When ZrGeSi2O8 (P3m1) is calculated with revTPSS (remark: doubtful: it includes the strain energy of another functional's geometry), the formation energy is -2.47 eV per atom.
When scandium aluminum indium nitride (Sc2AlIn3N6) (C2/m) ([100], [010] shear strain component = +1.12%) is calculated with LDA, the hole mass (harmonic mean over directions) is 0.482 m_e, the energy relative to the unstrained cell is 0.611 meV/atom and the shear stress is 1.559 GPa.
When gallium scandium oxide (Ga3ScO6) (R3) is calculated with revPBE, the volume is 10.9 Å³ per atom.
We ran PBEsol on gallium aluminum phosphide (GaAl4P5) (Cm) ((001) biaxial strain, ε = -2%) and found that its longest distance from Al to its first shell of neighbours is 2.361 Å and its strain normal to the (001) plane is 1.687 %.
When B2 CuPd is calculated with PBE (remark: doubtful), the density of states within about 0.2 eV of the Fermi level is 0.682 states/eV per atom.
When MgZnGe2O6 (R3) is calculated with LDA, the lowest optical phonon at the zone centre (negative if imaginary) is 145.8 cm⁻¹, the mean electronic relative permittivity is 3.925, the long-wavelength refractive index (mean over directions) is 1.981 and the birefringence (extraordinary less ordinary index) is -0.063.
We ran PBE0@PBE on potassium tantalum niobium oxide (K2TaNbO6) (R3m) ((11-20) biaxial strain, ε = -4.5%) and found that its calculated smallest direct gap is 4.665 eV.
When 2H-InAs ((11-20) biaxial strain, ε = -0.5%) is calculated with LDA (remark: without LO-TO splitting), the highest zone-center phonon is 222 cm⁻¹. As measured, InAs (P63mc) has a highest zone-centre phonon of 217.2 cm⁻¹ (nanostructure, 78 K, Raman scattering).
We ran PBE on KNbO2S (P4mm) ((001) plane strained biaxially by +4.5%, remaining dimensions unchanged) and found that its mean distance to the nearest neighbour is 2.260 Å, its shortest distance from K to its first shell of neighbours is 2.896 Å and its longest distance from K to its first shell of neighbours is 3.294 Å.
When SiGe (P6_3/mmc) (-1.2% [11-20] uniaxial strain) is calculated with GFN1-xTB (tight binding), the volume is 23.0 Å³ per atom.
We ran HSE06 on AgO4I (I-42m) ((001) biaxial strain, ε = -1%) and found that its calculated smallest direct gap is 2.342 eV.
We ran PBEsol on manganese antimonide (MnSb) (P6_3/mmc) (starting from the wurtzite structure) and found that its formation energy is 0.37 eV per atom. Experiment gives it a formation enthalpy of -50 kJ/mol (298 K, thermochemical tables).